Calculated properties

## rutile WO2 (space group P42/mnm, #136)
GGA-PBEsol results
E_form: -1.98 eV atom⁻¹
experimental value: WO2 (P21/c): formation enthalpy = -570 kJ/mol (298 K)

## ordered Hf0.6Zr0.4S2 (space group C2/m, #12)
PBE+D3(BJ) results
E_form: -1.70 eV atom⁻¹

## Zn3CaF8 (space group Pm-3m, #221)
SevenNet-0 (machine-learned potential) results
E_form: -2.56 eV atom⁻¹

## Bi3Sb2AsSe3Te6, sheet
r²SCAN results
E_form: -0.17 eV atom⁻¹

## Ag2Li2SO (space group Immm, #71)
revPBE+D3(BJ) results
remark: doubtful: it includes the strain energy of another functional's geometry
E_form: -0.83 eV atom⁻¹

## MgSn3O4 (space group Pmm2)
PBE+D3(BJ) results
E_form: -1.56 eV atom⁻¹

## VBiP2Br2 (space group Pm, #6)
LDA results
remark: doubtful: it includes the strain energy of another functional's geometry
E_form: -0.33 eV atom⁻¹

## Cd3Pb9SeS5Te6 (space group Cm, #8)
GGA-PBEsol results
E_form: -0.42 eV atom⁻¹

## ordered Al0.5Ga0.5As (space group Cm, #8)
GGA-PBE results
remark: doubtful: it includes the strain energy of another functional's geometry
E_form: -0.41 eV atom⁻¹

## AlKF4 (space group I-4m2, #119)
PBE+D3(BJ) results
E_form: -3.33 eV atom⁻¹

## Al6As5P (space group Cm)
r²SCAN results
E_form: -0.65 eV atom⁻¹

## Al4GaInP4As2 (space group C2, #5)
GGA-PBEsol results
E_form: -0.44 eV atom⁻¹

## Sn3RbCs2I9 (space group P-3m1, #164)
r²SCAN results
E_form: -1.18 eV atom⁻¹

## MoW2S6O3 (space group Cmmm, #65)
LDA results
remark: doubtful: it includes the strain energy of another functional's geometry
E_form: -0.90 eV atom⁻¹

## CdKCl3 (space group Pnma, #62)
PET-OMAD-S (machine-learned potential) results
E_form: -1.50 eV atom⁻¹
experimental value: formation enthalpy = -844.7 kJ/mol (298 K, quoted from Glushko's handbook)

## ordered NaTa0.5Nb0.5O3 (space group P4/m, #83)
LDA results
E_form: -2.97 eV atom⁻¹